DFT-LDA run on Hf2Ti3CN4 (C2/m, #12), under biaxial strain of +3% in the (100) plane finished: lattice parameter along the a axis = 9.719 Å, unit-cell parameter b = 4.451 Å, unit-cell parameter c = 7.037 Å, calculated density = 8.892 g/cc, avg. NN distance rNN = 2.128 Å, shortest N–neighbor distance in the first coordination shell = 2.080 Å
revPBE run on MnFe2Pt2Ni7 (Pmmm) finished: net spin moment = 1.2 μ_B/atom
SevenNet-0 (machine-learned potential) run on Ruddlesden-Popper Sr2SnO4 (I4/mmm), -1.2% biaxial strain in the (100) plane (remark: without LO-TO splitting) finished: maximum zone-center phonon frequency (no LO-TO splitting) = 684 1/cm
GGA-PBEsol run on PtCo3GeS2 (R-3m, #166), at the lattice parameters of PtCo3SnS2 finished: DOS near EF (about ±0.2 eV) = 0.947 states/eV per atom, spin polarisation in the vicinity of the Fermi level = -34.77 %, maximum site-projected spin moment = 0.906 Bohr magnetons
PBE+D3(BJ) run on 1T-HfSe2 (P-3m1) finished: lattice parameter along the a axis = 3.713 Å, unit-cell parameter c = 6.083 Å, calculated density = 7.693 g/cc, avg. NN distance rNN = 2.666 Å; vs measured: a = 3.748 Å (CdI2 type), density = 7.46 g/cm³
GGA-PBEsol run on lithium bismuth niobium oxide (Li2BiNbO6) (R3, #146) finished: cell volume per atom = 11 Å3/atom
HSE06@PBE run on 2H-WSe2, 2 GPa finished: theoretical band gap = 1.2 eV; vs measured: WSe2 (layer-type, P63/mmc) at ambient pressure: band gap = 1.2 eV
PBE+U run on barium vanadium manganese oxide (Ba6VMn3O14) (Amm2, #38) finished: lattice parameter along the a axis = 5.695 Å, unit-cell parameter b = 5.694 Å, unit-cell parameter c = 21.14 Å
GGA-PBE run on niobium tantalum carbide (NbTaC2) (P4/mmm, #123) finished: E_form = -0.6 eV/atom
DFT-LDA run on PbHfNP, nanosheet finished: DOS near EF (about ±0.2 eV) = 0.340 states/eV per atom
SevenNet-0 (machine-learned potential) run on magnesium titanium oxide (MgTiO3) (C2/m, #12) finished: cell volume per atom = 12 Å3/atom; vs measured: MgTiO3 (R-3): volume = 10.25 Å³/atom (diffraction)
GLLB-SC run on Bi2BrICl4, nanosheet, +0.5% in-plane biaxial strain finished: harmonic mean of the directional hole effective masses = 3.688 m_e
DFT-LDA run on Li2PdCd intermetallic (Fm-3m, #225) finished: cell volume per atom = 14 Å3/atom
MACE-MPA-0 (machine-learned potential) run on InGaNSb (Pmm2, #25) (remark: doubtful: it relaxed to a cell whose proportions differ from the given one's by over 8%; without LO-TO splitting) finished: maximum zone-center phonon frequency (no LO-TO splitting) = 441 1/cm
GGA-PBEsol run on Li2AuGa intermetallic (F-43m, #216) finished: DOS near EF (about ±0.2 eV) = 0.292 states/eV per atom, average Fermi velocity = 10.45 10⁵ m/s, polarization-averaged intraband plasma energy = 7.750 eV, product of resistivity and electron mean free path, averaged over directions = 8.833 10⁻¹⁶ Ω m²
HSE06@PBE run on YGa2AlP4 (Pm) finished: theoretical direct gap Eg,dir = 2.095 eV
GFN1-xTB (tight binding) run on gallium aluminum arsenide (Ga5AlAs6) (P3m1, #156) finished: cell volume per atom = 24 Å3/atom
LDA (VWN) run on Hf2SSe2Te (P3m1, #156) finished: DOS near EF (about ±0.2 eV) = 0.206 states/eV per atom
GGA-PBEsol run on Sn4SeTe3 (P4/mmm, #123), at the lattice parameters of Ge4SeTe3 finished: DOS near EF (about ±0.2 eV) = 0.182 states/eV per atom
GGA-PBEsol run on manganese nickel telluride (MnNiTe2) (R-3m, #166) finished: E_form = 0.0 eV/atom
vdW-DF2 run on rock-salt LaSb (Fm-3m), -2% biaxial strain in the (001) plane finished: cell volume per atom = 37 Å3/atom; vs measured: unstrained LaSb (Fm-3m): volume = 34.17 Å³/atom (diffraction)
LDA (VWN) run on Ni4AgPdSn2 intermetallic (R3m, #160) finished: DOS near EF (about ±0.2 eV) = 0.615 states/eV per atom
r²SCAN run on NbNiAl2 intermetallic (I-4m2, #119) finished: cell volume per atom = 15 Å3/atom
GGA-PBE run on lautite (CuAsS) (Pnma), -0.5% biaxial strain in the (010) plane finished: DOS near EF (about ±0.4 eV) = 0.112 states/eV per atom, ΔE vs. the undeformed cell = 0.442 meV per atom, direction-averaged in-plane stress σip (positive for tension) = -0.596 GPa